Li2YLuS4 in I-4m2 was studied in r2SCAN meta-GGA, where its lattice constant a equals 5.375 Å, its c-axis lattice parameter equals 11.06 Å, its theoretical density equals 4.219 g/cm^3 and its avg. NN distance rNN equals 2.680 Å.
MnRu₄Si₃ in I4/mmm (at the lattice parameters of MnRu₄Ge₃) was studied in DFT (PBEsol), where its magnetic moment equals 0.00 μB/atom.
ordered Cs₁.₅Rb₀.₅Se in P4̄m2 was studied in HSE06 hybrid DFT, where its theoretical density equals 3.642 g/cm^3, its avg. NN distance rNN equals 3.613 Å, its lattice constant a equals 5.916 Å, its c-axis lattice parameter equals 8.365 Å and its mean bond length between the Se site and its 8 nearest neighbours equals 3.623 Å.
RbNaZnSe₂ in C2/c was studied in HSE06 hybrid DFT, where its mean bond length between the Se site and its 2 nearest neighbours equals 2.512 Å.
CsMg2I5 in C2 was studied in GAM (remark: without LO-TO splitting), where its top zone-centre optical mode equals 275 cm-1.
Within PBEsol+U, SrBiFeNbO6 in R3 (-0.75% biaxial strain in the (0001) plane) is found to have a magnetic moment of 0.40 μB/atom.
C₂H₄Sb₄ in Cc was studied in DFT-LDA (remark: doubtful: it includes the strain energy of another functional's geometry), where its heat of formation equals 0.18 eV/atom.
Within DFT (PBE), Ca3Co3PbSn2 in Imm2 is found to have a magnetic moment of 0.07 μB/atom.
Within HSE06 hybrid DFT, Mg₃PtAg₂ in P4/mmm is found to have a theoretical band gap of 0.00 eV.
Within GW (G₀W₀@PBE), PdSBr in C2/m (+3% biaxial strain in (001), no Poisson relaxation) is found to have a theoretical band gap of 1.35 eV.
Within r2SCAN meta-GGA, Ag₄Hg₅Al in P4/mmm is found to have a theoretical density of 12.24 g/cm^3, an avg. NN distance rNN of 2.986 Å, a lattice constant a of 3.143 Å, a c-axis lattice parameter of 20.07 Å and a mean bond length between the Hg site and its 12 nearest neighbours of 3.044 Å.
MoCu₂ in I4/mmm was studied in HSE06 hybrid DFT, where its Debye temperature from elastic constants equals 368.9 K.
La2AgGa in Fm-3m (on the lattice of La2AgSi) was studied in r2SCAN meta-GGA, where its theoretical band gap equals 0.00 eV.
Within DFT (PBEsol), WMn₄Al in F4̄3m is found to have a lowest zone-center optical phonon frequency (negative if imaginary) of 139.5 cm-1.
Within MACE-MPA-0 (machine-learned potential), PtPdGeSi in P4mm is found to have a mean atomic volume of 15.2 Å3/atom.
Within DFT (PBEsol), Sn₄SbAs₂ in Ama2 is found to have a theoretical band gap of 0.00 eV.
post-aragonite CaCO₃ was studied in r2SCAN meta-GGA (remark: doubtful), where its effective mass of electrons equals 1.84 m_e.
Mo₄AlGeC₂ in P6̄m2 (-2.4% (101̄0) biaxial strain) was studied in r2SCAN+rVV10, where its mean atomic volume equals 12.8 Å3/atom.
KMgBiI₆ in P312 was studied in DFT (PBEsol), where its Voigt–Reuss–Hill shear modulus equals 4.44 GPa, its E_VRH equals 11.74 GPa, its elastic constant C11 equals 24.17 GPa, its elastic constant C12 equals 12.62 GPa and its elastic constant C13 equals 7.78 GPa.
Within DFT-LDA, CuSnBi₂ in I4̄2d is found to have a theoretical band gap of 0.00 eV.
Within WC, ordered Ba₂.₅Sr₀.₅Ti₂O₇ in Amm2 is found to have a theoretical band gap of 1.83 eV.
Cs₂SeI₆ in Fm3̄m was studied in DFT (PBEsol), where its ν (Hill average) equals 0.283, its speed of sound (longitudinal, polycrystalline) equals 2.038 km s⁻¹, its polycrystalline shear wave velocity equals 1.122 km s⁻¹ and its Debye temperature from elastic constants equals 108.2 K.
Within vdW-DF-cx, PbIn₂Se₂Te₂ in I4̄m2 (remark: doubtful: the average over energy may be far from the value at the Fermi level itself, and can even change the other way) is found to have a D(E) averaged from about 0.2 eV below to about 0.2 eV above EF of 0.497 states/eV per atom.
BiBr₃ in P2₁/c (uniaxial [010] strain of +1%) was studied in vdW-DF2, where its mean atomic volume equals 36.9 Å3/atom. Measurements on unstrained BiBr3 (C2/m) find a volume of 36.37 Å³/atom (diffraction).
Cu₆Ge in R3̄m was studied in r2SCAN meta-GGA, where its D(E) averaged from about 0.2 eV below to about 0.2 eV above EF equals 0.274 states/eV per atom.
Within DFT (PBEsol), ordered GaSbSe₁.₅Te₁.₅ in Imm2 is found to have a theoretical band gap of 0.00 eV.
Hf₂ZrMo₃N₆ in P6̄2m was studied in DFT (PBEsol), where its D(E) averaged from about 0.4 eV below to about 0.4 eV above EF equals 0.298 states/eV per atom.
Ti₆Pb₂O in P3̄m1 was studied in PET-MAD-S 1.6 (machine-learned potential) (remark: without LO-TO splitting), where its top zone-centre optical mode equals 463 cm-1.
Within WC, TaRh in P4/nmm is found to have a D(E) averaged from about 0.2 eV below to about 0.2 eV above EF of 0.885 states/eV per atom.
La₂YNi₉ in R3̄m was studied in r2SCAN meta-GGA, where its lattice constant a equals 4.940 Å, its c-axis lattice parameter equals 24.98 Å, its theoretical density equals 8.442 g/cm^3, its avg. NN distance rNN equals 2.546 Å, its shortest Ni–neighbor distance in the first coordination shell equals 2.418 Å and its d_max from Ni to its first coordination shell equals 2.615 Å.
Within rVV10, C14H4S12 in P-1 (+3% uniaxial strain along [010], other dimensions held) is found to have an E(ε) − E(0) of 1.143 meV/atom and a uniaxial stress (tension positive) of 0.720 GPa.
Within r2SCAN meta-GGA, TaCo3B2 in P6/mmm is found to have a D(E) averaged from about 0.2 eV below to about 0.2 eV above EF of 0.452 states/eV per atom.